Compound  Symmetry  Case  experiment  Functional  Remark  Result
CdZnAsI  #156  -  -  PBE+D3(BJ)  doubtful: the gap is so narrow that the bands may be inverted  hole effective mass (harmonic mean over directions) 0.090 m0
ordered W0.5Mo0.5Se2  #164  -  W0.5Mo0.5Se2 (monolayer, P63/mmc): optical gap 1.57 eV (monolayer, 300 K, photoluminescence)  LDA (VWN)  -  theoretical electronic band gap 0.84 eV
BaFe2P2O8  #2  +1.6% strain applied along the [010] axis  unstrained BaFe2P2O8 (R-3): ordered moment 5 μB (for Fe, powder neutron diffraction)  r²SCAN  -  largest local spin magnetic moment μ_spin 3.645 μ_B; strain energy per atom 0.476 meV/atom; stress along the uniaxial loading direction (positive for tension) -1.334 GPa
MoIr  #164  -  MoIr (Pmma): volume 14.64 Å³/atom (diffraction)  r²SCAN  -  volume 15.1 Å3/atom
RuCo5Cu  #187  strained +1.2% in shear between [0001] and [1-100]  -  GGA-PBE  -  avg. NN distance r_NN 2.479 Å; minimum first-shell distance around Co 2.424 Å; d_max from Co to its first coordination shell 2.596 Å
Tl3TaSe4  I-43m  -  -  GGA-PBE  -  CBM effective mass 1.01 m0
BaCaMn2Bi4  P4mm  -  -  GGA-PBE  not the ground state; doubtful: it includes the strain energy of another functional's geometry  formation enthalpy -0.29 eV/atom
ordered Mg0.5Cd0.25Zn0.25O  #160  pressurized to 4.5 GPa  -  GGA-PBE  -  (V − V_0)/V_0 -2.844 %
HfZr2SiO8  #12  -2% strain applied along the [100] axis  -  GGA-PBEsol  -  min. optical phonon freq. at Γ (imag. as negative) 16.73 cm⁻¹; ε_∞ (isotropic average) 4.849; static refractive index n(0) averaged over directions 2.202
B3 ZnO  -  -1.5% equibiaxial strain in (111), other strain components zero  -  Tersoff (force field)  -  strain energy per atom 5.607 meV/atom; average in-plane stress (σ_xx + σ_yy)/2 (tensile > 0) -5.236 GPa
rutile-type MnF2  -  +2.4% biaxial strain parallel to (001)  unstrained MnF2 (tetragonal, P42/mnm): a = 4.87, c = 3.31 Å, density 3980 kg/m³ (298 K)  GGA-PBEsol  not the ground state  lattice parameter a 5.009 Å; lattice constant c 3.244 Å; theoretical density 3.792 g cm⁻³; avg. NN distance r_NN 2.131 Å; minimum first-shell distance around F 2.131 Å; d_max from F to its first coordination shell 2.159 Å
HfSn3S8  -  ultrathin sheet, biaxially strained in plane by -1%  -  GGA-PBE  -  theoretical electronic band gap 0.92 eV
ordered Cs1.5Rb1.5OBr  #69  -  -  GGA-PBE  -  lattice parameter a 11.16 Å; unit-cell edge length b 11.48 Å; lattice constant c 11.79 Å; theoretical density 3.721 g cm⁻³; avg. NN distance r_NN 3.081 Å
ordered InP0.25As0.5Sb0.25  #160  -0.75% biaxial strain parallel to (0001)  -  GFN1-xTB (tight binding)  -  strain energy per atom 0.802 meV/atom; average in-plane stress (σ_xx + σ_yy)/2 (tensile > 0) -0.604 GPa
Fe3AuNi8  #47  -  -  EAM (force field)  -  min. optical phonon freq. at Γ (imag. as negative) 81.80 cm⁻¹
Y6AlC2Pb  #123  -  -  PET-OMAD-S (machine-learned potential)  -  min. optical phonon freq. at Γ (imag. as negative) 73.72 cm⁻¹
TiTaAl4  #74  +2.4% biaxial strain parallel to (100)  -  SevenNet-0 (machine-learned potential)  -  volume 16.3 Å3/atom
AlAg  #166  -  -  GGA-PBE  -  density of electronic states g(E) within roughly 0.2 eV on either side of the Fermi level 0.357 states/eV per atom
M'-YTaO4  P2/c  +2% uniaxial strain along [010], other dimensions held  unstrained YTaO4 (C2/c): optical gap 5.0 eV (single crystal, absorption edge from Tauc plots of polarized transmittance)  GGA-PBE  -  theoretical minimum direct band gap 4.383 eV
TiW  #67  -  -  EAM (force field)  without LO-TO splitting  highest phonon wavenumber at q = 0 (without LO–TO splitting) 282 cm⁻¹
Cs2PdC2  #164  -  volume 29.02 Å³/atom (diffraction)  PET-OMat-S (machine-learned potential)  -  volume 30.4 Å3/atom
InPS4  #82  -1% biaxial strain parallel to (001)  -  SevenNet-0 (machine-learned potential)  -  strain energy per atom 0.175 meV/atom; average in-plane stress (σ_xx + σ_yy)/2 (tensile > 0) -0.089 GPa
Mg2RuRhNi4C2  #139  -  -  GGA-PBEsol  -  theoretical density 7.420 g cm⁻³; avg. NN distance r_NN 2.074 Å; lattice parameter a 5.373 Å; lattice constant c 7.928 Å; average of the 2 shortest interatomic distances from the Ru site 1.969 Å
Rb2MnF6  #225  -  -  LDA  -  largest local spin magnetic moment μ_spin 2.495 μ_B